First-principles data

According to r2SCAN+SOC, AgCd<sub>3</sub>Ta<sub>6</sub> (No. 38) has a volume of 19 Å³/atom. At the GGA-PBEsol level, Sn<sub>2</sub>AsTe (No. 166) shows a volume of 27 Å³/atom. According to HISS, AlRhNiZn (Imm2) has a volume of 12 Å³/atom. At the GGA-PBEsol level, Mo<sub>5</sub>Ta (No. 12) shows a volume of 16 Å³/atom. According to r2SCAN+rVV10, B2 IrAl (Pm-3m) (+1.5% biaxial strain in the (110) plane) has a volume of 14 Å³/atom. At the HSE06+D3 level, ClF (P21/c) (at 3 GPa) shows a volume of 17 Å³/atom. At the N12 level, Zn<sub>4</sub>AgHf (No. 123) shows a volume of 16 Å³/atom. At the SG4 level, TaTiSi4 (C2/m) shows a volume of 14 Å³/atom. At the HSE12s level, Al<sub>2</sub>PdIr<sub>2</sub>FeTi<sub>2</sub> (No. 115) (biaxially strained by +2% in the (001) plane) (remark: doubtful) shows a volume of 14 Å³/atom. At the vdW-DF3-opt1 level, C49 hafnium disilicide (external pressure of 8 GPa) shows a volume of 15 Å³/atom. As measured, HfSi2 (Cmcm) at ambient pressure has a volume of 16.23 Å³/atom (diffraction). At the HSEsol level, manganese aluminum boride MAB phase (No. 65) shows a volume of 9 Å³/atom. Measurements on it find a volume of 9.35 Å³/atom (diffraction). According to r²SCAN, BaF<sub>2</sub> (barium fluoride) (No. 189) has a volume of 18 Å³/atom. Measurements on BaF2 (Fm-3m) find a volume of 19.86 Å³/atom (diffraction). According to vdW-DF3-opt1, Hf<sub>2</sub>BiNaO<sub>6</sub> (No. 44) (ε_[001] = +1%, uniaxial) has a volume of 13 Å³/atom. At the GGA-PBEsol level, TaS (tantalum monosulfide) (No. 8) shows a volume of 16 Å³/atom. At the LDA level, SnGaNi (No. 216) shows a volume of 16 Å³/atom. At the LDA level, In<sub>4</sub>BP<sub>4</sub>Bi (No. 44) shows a volume of 24 Å³/atom.